DFT results

With r²SCAN, we obtain for inverse Heusler CoFe2Si in F-43m, no. 216 a bulk modulus K of 216 GPa.
With r²SCAN+rVV10, we obtain for rhombohedral InCsB2N2 in R-3m, no. 166 an elongation of the equilibrium crystal shape of 1 and an area fraction of the dominant facet family in the Wulff shape of 82 %.
With r²SCAN, we obtain for a (211)-oriented antiperovskite AlLa3N surface in Pm-3m, no. 221 a surface energy per unit area of 1.01 J m⁻².
With RPBE, we obtain for a (10-14)-oriented rhombohedral Pd3S2 surface in R32, no. 155 a surface energy per unit area of 0.32 J m⁻².
Calculations on monoclinic Au4Pd19Ti3Mg2 in C2/m, no. 12 with r²SCAN yield a bulk modulus K of 171 GPa.
Calculations on a (0001)-oriented hexagonal Ni2Co surface in P63/mmc, no. 194 (slab: large) with RPBE yield an O adsorption energy (RPBE) of 0.51 eV.
Calculations on tetragonal In3Ir in I-4, no. 82 with r²SCAN yield a magnetic moment of 0.00 μB per atom.
With r²SCAN, quasi-harmonic to first order, we obtain for orthorhombic GaMo2B2 in Pmmn, no. 59 a thermal expansion coefficient along the c axis at room temperature calculated with r2SCAN of 10.7 ppm/°C.
Calculations on Ag2BiIClF3 in P-1 with HSE06 yield an E_form of -1.45 eV/atom.
With r²SCAN, we obtain for a (2-1-14)-oriented trigonal Ta5Hf3C6N3 surface in P-31m, no. 162 a WF of 3.49 eV.
With r²SCAN+rVV10, we obtain for rhombohedral Sn2HgLi2F12 in R-3, no. 148 a bulk modulus K of 56 GPa.
With DD-RSH-CAM with spin-orbit coupling, we obtain for BeZnSi2As4 in I-4 a calculated band gap of 1.66 eV.
With r²SCAN+rVV10, we obtain for Ag6(SO4)(SeO4)F2 in F-43m an average volume per atom of 14.0 Å^3/atom.
Calculations on hexagonal Co11Sc3B4 in P6/mmm, no. 191 with r²SCAN yield a bulk modulus K of 196 GPa.
With r²SCAN, we obtain for KBaPt4 in F-43m a magnetic moment of 0.00 μB per atom.
With r²SCAN, we obtain for vanadium aluminium carbide MAX phase an elastic shear modulus of 139 GPa and an E-modulus of 333 GPa. In experiments on it, the shear modulus is 116 GPa (polycrystal, ultrasonic speeds of sound) and the Young's modulus is 235 GPa.
Calculations on trigonal MgB10N10 in P3m1, no. 156 with r²SCAN yield an E_form of -1.14 eV/atom.
With r²SCAN, we obtain for orthorhombic Pd5LaCs2As2 in Cmcm, no. 63 a bulk modulus K of 28 GPa.
Calculations on a (001)-oriented anti-K2NiF4-type Sr4P2O surface with r²SCAN+rVV10 yield an IP of 3.17 eV.
Calculations on a (012)-oriented monoclinic V2Ba2Te2O11 surface in P21/m, no. 11 with r²SCAN yield an IP of 6.97 eV.
Calculations on a (113)-oriented tetragonal GaIr4Fe2Li surface in P4/mmm, no. 123 with r²SCAN yield a surface energy per unit area of 2.37 J m⁻².
Calculations on orthorhombic In3Mg20Ba6 in Imm2, no. 44 with r²SCAN yield an average volume per atom of 29.5 Å^3/atom.
Calculations on cubic Zn3CdSrSe5 in P213, no. 198 with r²SCAN+rVV10 yield an elastic shear modulus of 23 GPa and an E-modulus of 59 GPa.
With r²SCAN, we obtain for orthorhombic AlIn3O6 in Pna21, no. 33 an elastic shear modulus of 60 GPa and an E-modulus of 158 GPa.